Calculated properties

Nb6PbSi (Pm-3, No. 200)
functional: DFT (PBE)
isotropic shear modulus μ (Hill approximation): 61.86 GPa
Young's modulus (Voigt–Reuss–Hill average): 164.9 GPa
Poisson's ratio (Hill): 0.333
longitudinal acoustic velocity (polycrystalline average): 5.214 km s⁻¹
polycrystalline shear wave velocity: 2.609 km s⁻¹
θ_D from elastic constants: 331.8 K

CdI2-type tin diselenide, isolated sheet, 1L
functional: hybrid DFT (HSE06)
calculated E_g: 1.42 eV
lab value: bulk SnSe2 (P-3m1): band gap = 1.2 eV (300 K, optical absorption)

PdSeS (P2_1/c, No. 14), (010) face, 11.4 Å slab
functional: hybrid DFT (HSE06)
calculated E_g: 0.34 eV
lab value: bulk PdSeS (PdS2 type): band gap = 0.65 eV

YCI (C2/m, No. 12)
functional: PBE+D3(BJ)
formation energy: -1.09 eV per atom

thallium metavanadate (Pbcm, No. 57), (010) face, 11.0 Å slab
functional: DFT (PBEsol)
surface energy σ: 0.22 J/m^2

InAl2N2As (P3m1, No. 156)
functional: DFT (PBE)
DOS near E_F (about ±0.2 eV): 0.132 states/eV per atom

AlOCl (Pmmn), sheet, 2 layers
functional: rev-vdW-DF2
cleavage energy: 0.23 J/m^2

niobium nitride (Fm-3m, No. 225)
functional: DFT (PBE)
DOS near E_F (about ±0.4 eV): 0.467 states/eV per atom

ordered In0.5Ga0.5As (Pmn2_1, No. 31), (100) face, 4.2 Å slab
functional: HSEsol
calculated E_g: 2.20 eV
lab value: bulk In0.5Ga0.5As (alloy, F-43m): band gap = 0.75 eV

NiAs-type PtSn, (10-10) face, 7.1 Å slab
functional: WC
DOS near E_F (about ±0.2 eV): 0.499 states/eV per atom

Ti2InN MAX phase, O substituting for N, sublattice concentration 1/8
functional: DFT (PBEsol)
DOS near E_F (about ±0.4 eV): 0.528 states/eV per atom

cubic perovskite calcium stannate (Pm-3m, No. 221), Sc substituting for Ca, sublattice concentration 1/8
functional: rev-vdW-DF2
calculated largest energy gap near the Fermi level: 1.352 eV
calculated occupied-unoccupied gap: 0.000 eV
lab value: undoped CaSnO3 (Pnma): band gap = 4.6 eV (powder, diffuse reflectance)

ordered Hf0.2Zr0.8O2 (I4/m, No. 87)
functional: MACE-MPA-0 (machine-learned potential)
elastic modulus C44: 40.84 GPa

TiVS2, thin film exposing the (010) face, with a thickness of about 12 Å, orientation given in the ordered crystal's own axes
functional: rVV10
DOS near E_F (about ±0.2 eV): 0.654 states/eV per atom

B33 HfNi, (001) face, 10.0 Å slab
functional: DFT (PBEsol)
mean distance to the closest neighbouring atom: 2.549 Å
vertical distance between the film's topmost and bottommost nuclei: 7.900 Å
closest atom–atom distance: 2.520 Å

AgO4I (I-42m, No. 121), with -1% equibiaxial strain parallel to (001) in the ordered crystal's frame
functional: DFT (PBE)
lattice constant a: 5.168 Å
lattice parameter c: 7.690 Å

zinc selenide, thin film exposing the (110) face, ≈10 Å thick, Se → O substitution at the outermost Se sites
functional: revTPSS
electron affinity χ: 4.62 eV

TaNbN (P4/nmm, No. 129), (100) face, 7.8 Å slab
functional: DFT (PBE)
workfunction: 3.63 eV

WSSe (R3m, No. 160)
functional: PBE+D3(BJ)
atomic volume: 18.5 Å3/atom

copper (Fm-3m, No. 225), (111) face, 8.4 Å slab
functional: DFT (PBEsol)
workfunction: 4.88 eV
lab value: work function = 4.94 eV (fcc, single crystal, (111) face, photoemission)

CaZrSi2, (010) film, about 8 Å thick (on the ordered crystal's own axes)
functional: DFT (PBE)
electronic DOS g(E_F): 0.841 states/eV per atom

θ-tantalum nitride (P-6m2, No. 187), neutral N self-interstitial, 36-atom host supercell
functional: DFT (PBEsol)
DOS near E_F (about ±0.4 eV): 0.108 states/eV per atom

ordered SnAs0.75P0.25 (Pm-3m, No. 221)
functional: DFT (PBE)
incompressibility: 66 GPa

Hf3TaC2N2 (R-3m, No. 166)
functional: DFT (PBE)
DOS near E_F (about ±0.4 eV): 0.282 states/eV per atom